Simulation summary

r2SCAN+rVV10 gives Mo3WS4Se4 (P3m1) a conduction-band effective mass of 0.59 mₑ.
r²SCAN gives Al3NiPtMo (Amm2) an average volume per atom of 13.8 Å^3/atom.
GGA-PBEsol gives PdCo6 (P-3m1) (under biaxial strain of +0.75% in the (0001) plane) (remark: doubtful) a mean density of states in a window of roughly ±0.4 eV centred on EF of 0.967 states/eV per atom and a spin polarization ratio near the Fermi energy of -54.11 %.
spline MEAM (force field) predicts that Mo (at 20 gigapascals) has an average volume per atom of 14.9 Å^3/atom. In the lab, Mo (Im-3m) at ambient pressure shows a volume of 15.57 Å³/atom (diffraction).